Computed values

Formula & Symmetry & System & Functional & Volume [Å³/atom] & experiment \\
\hline
In6RhCl3 & R-3c & - & r²SCAN+rVV10 & 29 & - \\
trigonal CuFeF$_{6}$ & P312, No. 149 & - & DFT-r2SCAN & 11 & - \\
hexagonal Lu$_{3}$CuSiS$_{7}$ & P6$_{3}$, No. 173 & - & DFT-PBEsol & 19 & - \\
cubic IrSeI & F-43m, No. 216 & - & r²SCAN+rVV10 & 27 & - \\
tetragonal CaTi$_{2}$Ga$_{4}$ & I4/mmm, No. 139 & - & DFT-r2SCAN & 18 & - \\
trigonal CsTm(SO$_{4}$)$_{2}$ & P-3m1, No. 164 & - & DFT-r2SCAN & 18 & - \\
monoclinic Na$_{5}$InS$_{4}$ & P2$_{1}$/m, No. 11 & - & DFT-r2SCAN & 23 & - \\
cubic Ra$_{2}$VWO$_{6}$ & Fm-3m, No. 225 & - & r²SCAN+U & 14 & - \\
trigonal KBaNbO$_{4}$ & P-3m1, No. 164 & spin-restricted & DFT-r2SCAN & 19 & - \\
monoclinic GeTaS$_{3}$ & P2$_{1}$/m, No. 11 & - & r²SCAN+rVV10 & 20 & - \\
orthorhombic CsLi$_{2}$Mn$_{3}$Sn$_{3}$ & Cmmm, No. 65 & - & DFT-r2SCAN & 37 & - \\
orthorhombic PbI$_{2}$ & Pnma, No. 62 & - & r²SCAN+rVV10 & 38 & PbI2 (R-3m): volume = 41.84 Å³/atom (diffraction) \\
monoclinic Y$_{2}$MnTiO$_{6}$ & P2$_{1}$/c, No. 14 & - & r²SCAN+U & 12 & - \\
hexagonal Na$_{5}$Zr$_{2}$S$_{3}$ & P-6m2, No. 187 & - & DFT-r2SCAN & 26 & - \\
triclinic LiBe$_{3}$BO$_{5}$ & P1, No. 1 & - & DFT-PBEsol & 7 & - \\
HgPaO2(PO4) & P4/nmm & no spin & DFT-r2SCAN & 21 & - \\
tetragonal Cs$_{3}$BiCl$_{6}$ & P4$_{2}$/m, No. 84 & - & r²SCAN+rVV10 & 34 & Cs3BiCl6 (C2/c): volume = 36.04 Å³/atom (diffraction) \\
tetragonal RbHgBr$_{3}$ & P4/mmm, No. 123 & - & r²SCAN+rVV10 & 32 & - \\
tetragonal CsRu$_{2}$P$_{2}$ & I4/mmm, No. 139 & - & DFT-PBE & 23 & - \\
Cs2NaI & Fm-3m & - & r²SCAN+rVV10 & 56 & - \\
Tl2ThUO6 & Fm-3m & - & r²SCAN+U & 17 & - \\
tetragonal RbAgHgTe$_{2}$ & I-4m2, No. 119 & - & r²SCAN+rVV10 & 32 & - \\
cubic Fe$_{6}$Al$_{2}$C & Fm-3m, No. 225 & - & DFT-r2SCAN & 12 & - \\
TiOCl & Pmmn & - & r²SCAN+U+rVV10 & 17 & volume = 17.14 Å³/atom (diffraction) \\
tetragonal Sr$_{2}$Pd$_{2}$Al & I4/mmm, No. 139 & - & DFT-r2SCAN & 27 & Sr2Pd2Al (Fdd2): volume = 24.52 Å³/atom (293 K, diffraction) \\
orthorhombic LiZnBO$_{3}$ & C222$_{1}$, No. 20 & - & DFT-r2SCAN & 9 & - \\
orthorhombic EuLu$_{2}$Pt$_{2}$ & Cmmm, No. 65 & - & DFT-r2SCAN & 25 & - \\
tetragonal ThVO$_{4}$ & I4$_{1}$/amd, No. 141 & - & DFT-r2SCAN & 15 & - \\
rhombohedral PbHfO$_{3}$ & R3m, No. 160 & - & r²SCAN+rVV10 & 14 & PbHfO3 (Pbam): volume = 14.10 Å³/atom (100 K, diffraction) \\
triclinic Mn$_{2}$FeReO$_{6}$ & P1, No. 1 & - & r²SCAN+U & 11 & - \\
defect chalcopyrite HgGa$_{2}$Te$_{4}$ & - & - & r²SCAN+rVV10 & 32 & - \\
trigonal NiGa$_{2}$S$_{4}$ & P-3m1, No. 164 & - & r²SCAN+rVV10 & 19 & - \\